PBEsol run on Mn₃Ga₄(0001) surface in R3̄m, #166, 19.5 Å slab finished: workfunction = 4.57 eV
MACE-MPA-0 (machine-learned potential) run on Nb₅Pd₄As₄ in I4/m, #87 finished: volume per atom = 16.0 Å^3/atom [expt.: volume 15.89 Å³/atom (diffraction)]
HSE06+D3 run on Li2TeCl6 in P-31m, sheet, 2 layers finished: calculated bandgap energy = 3.75 eV
r2SCAN run on BaMgB₂O₅ in C2, #5, La_Ba defect, 1-in-6 replacement finished: ΔE_sub = 1.56 eV
r2SCAN+D3(BJ) run on NaBiZr₂O₆ in R3, #146, S_O defect (4-fold site), 1-in-18 replacement finished: calculated largest E_g near the Fermi energy = 3.461 eV, calculated E_LUMO − E_HOMO = 3.461 eV
EV93 run on Mg2Zn2Se3Te in Cm, Sb substituting for Se (next to 1 Mg and 3 Zn), 1 in 12 finished: calculated largest E_g near the Fermi energy = 1.582 eV, calculated E_LUMO − E_HOMO = 0.449 eV
rVV10 run on CuInSe₂ in C2, #5 finished: lattice constant a = 5.944 Å, unit cell dimension b = 5.930 Å, cell length c = 5.500 Å, ρ = 5.761 g/cm3, nearest-neighbor distance averaged over all atoms = 2.659 Å, mean nearest-neighbour (NN) distance of indium for a coordination number of 8 = 2.816 Å [expt.: CuInSe2 (I-42d): density 5.75 g/cm³]
vdW-DF3-opt1 run on TiMo₈(100) surface in I4/mmm, #139, 9.4 Å slab finished: workfunction = 4.40 eV
WC run on ordered W₀.₅Mo₀.₅Se₀.₅Te₁.₅, free-standing 2D crystal (remark: doubtful) finished: conduction band minimum below the vacuum level = 4.03 eV
PBEsol run on Zn2WO4 in C2/c, (001) surface, 4.3 Å film (remark: doubtful: the cells may differ in a second way, such as a distortion that only some of them made, so their differences needn't come from the stated change) finished: conduction band minimum below the vacuum level = 4.27 eV
r2SCAN+SOC run on TiTa₃ in P4/mmm, #123, neutral V_Ti defect, 32-site supercell finished: DOS near E_F (about ±0.4 eV) = 1.292 states/eV per atom
HSE06 run on Ba₂PtGa(112̄0) surface in R3m, #160, 6.7 Å slab finished: calculated bandgap energy = 0.00 eV
PBEsol run on ordered Hf₀.₅Ti₀.₅MnCu₄Ga₂ in I4/mmm, #139 finished: DOS near E_F (about ±0.4 eV) = 0.364 states/eV per atom, spin polarisation near the Fermi level = 6.86 %, largest atomic spin magnetic moment = 3.500 Bohr magnetons, mixing enthalpy with respect to P4/mmm TiMnCu₄Ga₂ and P4/mmm HfMnCu₄Ga₂ = 1.886 meV/atom
HISS run on ordered Cd₀.₂₅Zn₀.₇₅Te(112̄0) surface in R3m, #160, 6.5 Å slab finished: conduction band minimum below the vacuum level = 3.36 eV
rVV10 run on NiSeS in R3̄m, #166, free-standing 2D crystal, 1L nanosheet finished: workfunction = 5.10 eV
SCAN run on Fr2AsOF5 in I4mm, (100) surface, 12.7 Å film finished: conduction band minimum below the vacuum level = 2.14 eV
rev-vdW-DF2 run on Cr8Ru in I4/mmm, neutral C interstitial, 27-atom cell, Ru-rich (remark: doubtful: it includes the strain energy of another functional's geometry) finished: defect formation energy = 1.60 eV
HSE06 run on Ca₂VO₃ in C2/m, #12, Ti_V defect, 1-in-8 replacement finished: calculated largest E_g near the Fermi energy = 1.869 eV, calculated E_LUMO − E_HOMO = 1.869 eV, net μ_spin per cell = 1 Bohr magnetons, largest atomic spin magnetic moment = 2.393 Bohr magnetons
PBEsol run on ordered Cu₂CdSiTe₂.₅S₁.₅ in P1, #1 finished: volume per atom = 23.9 Å^3/atom
HSE06 run on Ag₅Cu₄(010) surface in Fmm2, #42, 11.8 Å slab (remark: doubtful: it includes the strain energy of another functional's geometry) finished: surface energy per unit area = 0.92 J m-2
LDA run on BaNi2Al9 in P6/mmm, Fe substituting for Al (2-fold site), 1 in 18 finished: DOS near E_F (about ±0.4 eV) = 0.405 states/eV per atom, spin polarisation near the Fermi level = -27.68 %, net μ_spin per cell = 2.324 Bohr magnetons, largest atomic spin magnetic moment = 2.145 Bohr magnetons
HSE06 run on ScHf₃C₂S₂(112̄0) surface in P3m1, #156, 8.4 Å slab finished: workfunction = 3.30 eV
HSE06 run on Ga2Al3As3Sb2 in Imm2, (010) surface, 8.3 Å film finished: nearest-neighbor distance averaged over all atoms = 2.503 Å, slab thickness d between the centres of the outermost atoms = 7.066 Å, minimum interatomic distance = 2.428 Å
r2SCAN run on Y₈CuTe₄Se₃ in R3̄m, #166, neutral V_Y defect (next to 1 Cu, 2 Se and 3 Te), relative to the pure elements, supercell of 32 atoms finished: defect formation energy = 1.79 eV
HSEsol run on Sc₂IrCu in Fm3̄m, #225 finished: DOS near E_F (about ±0.4 eV) = 0.461 states/eV per atom
r2SCAN+D3(BJ) run on MgB₂C₂(001) surface in Pnnm, #58, 9.7 Å slab finished: conduction band minimum below the vacuum level = 3.62 eV
SOGGA run on BaMg₂Ga₆ in Immm, #71, K_Ba defect, 1-in-4 replacement (remark: doubtful: it includes the strain energy of another functional's geometry) finished: ΔE_sub = 1.52 eV
HSE06 run on KTeOF₃ in P2₁, #4, neutral V_F defect (site 1 of 3), relative to the pure elements, supercell of 24 atoms finished: defect formation energy = 4.33 eV
PBEsol run on Co₄Pt in I4/m, #87 finished: lowest Γ-point phonon frequency excluding acoustic modes (imaginary reported as negative) = 156.9 cm^-1
PBEsol run on gillardite (H₆Cu₃NiO₆Cl₂) finished: DOS near E_F (about ±0.4 eV) = 0.296 states/eV per atom, spin polarisation near the Fermi level = 19.77 %, largest atomic spin magnetic moment = 1.360 Bohr magnetons
r2SCAN+SOC run on Zr₃W₃N₄ in C2, #5, neutral V_N defect (site 1 of 2), 30-site supercell finished: DOS near E_F (about ±0.4 eV) = 0.408 states/eV per atom
HSEsol+SOC run on W4MoS7Se3 in Cm finished: calculated bandgap energy = 1.38 eV